1. RbMnO2 (space group P-1, triclinic), neutral O monovacancy (site 4 of 6), 24-site supercell: PBEsol+DMFT (remark: not the ground state) largest lasting moment of a d shell in the paramagnet 4.679 μB, largest instantaneous moment of a d shell 4.715 μB
2. Lu2Ni2In (space group P4/mbm, tetragonal), Mg replacing In, substitution level 1/6: DFT-PBEsol density of states within about 0.4 eV of the Fermi level 0.687 states/eV per atom
3. ZrNi2Si2 (space group I4/mmm), (100) surface, 7.5 Å film: r2SCAN+rVV10 density of states within about 0.2 eV of the Fermi level 0.799 states/eV per atom
4. Y2Pt3ZnGa4 (space group C222, orthorhombic), Ni replacing Pt (4-fold site), substitution level 1/9: r2SCAN+rVV10 substitution energy 1.15 eV
5. Cd3ZnTe4 (space group Pmc2_1, orthorhombic), neutral Te monovacancy (site 1 of 4), 32-atom supercell, elemental reference states: PET-OMAD-S (machine-learned potential) formation energy 2.47 eV
6. HfTiO4 (space group I4_1md, tetragonal): hybrid DFT (HSE06) bulk modulus 229 GPa; vs observed: HfTiO4 (columbite-type (alpha-PbO2), disordered cations, Pbcn): bulk modulus 147 GPa (ceramic, 300 K, high-pressure x-ray diffraction)
7. YMn4Si2(110) surface (space group Cmmm, orthorhombic), film thickness 14.7 Å: DFT (r2SCAN) work function 5.03 eV
8. FeInGaO4 (space group Imma, orthorhombic), neutral antisite Ga on the Fe sublattice, 28-site supercell: DFT (r2SCAN) mean outward shift of the defect site's first shell of neighbours -0.103 Å, largest shift of a host atom 0.106 Å
9. BeCdSe2(100) surface (space group Pna2_1, orthorhombic), film thickness 10.1 Å: HISS calculated band gap 3.31 eV
10. YMnCo4 (space group F-43m), neutral Y-on-Mn antisite, 24-atom cell: hybrid DFT (HSE06) density of states within about 0.4 eV of the Fermi level 0.352 states/eV per atom, spin polarisation near the Fermi level -7.50 %, net spin moment of the cell 37.21 μB, largest spin moment on one atom 4.123 μB
11. IrRhAl2(110) surface (space group Fm-3m, cubic), film thickness 4.2 Å: hybrid DFT (HSE06) (remark: doubtful: it includes the strain energy of another functional's geometry) surface energy 2.35 J/m2
12. triclinic CuWO4 (space group P-1), Cd substituting for W, 1 in 4: SCAN+rVV10 (remark: not the ground state) net spin moment of the cell 2 μB, largest spin moment on one atom 0.977 μB
13. HfTi3P2(100) surface (space group I4mm, tetragonal), film thickness 3.6 Å: DFT-PBEsol work function 3.74 eV
14. ScTiN (space group Pnma), (010) surface, 9.4 Å film: DFT (r2SCAN) density of states within about 0.2 eV of the Fermi level 0.801 states/eV per atom
15. VSnS4(001) surface (space group P2_1/c, monoclinic), film thickness 9.3 Å: vdW-DF-cx density of states within about 0.2 eV of the Fermi level 0.377 states/eV per atom, spin polarisation near the Fermi level 14.71 %, largest spin moment on one atom 1.654 μB
16. Mo7CrN8 (space group P3m1), Bi substituting for Mo (site 3 of 3), 1 in 14: DFT (r2SCAN) lattice constant a 5.807 Å, lattice constant c 5.663 Å, mean distance from the doped site to its 6 nearest neighbours 2.409 Å, change in volume per atom 5.200 %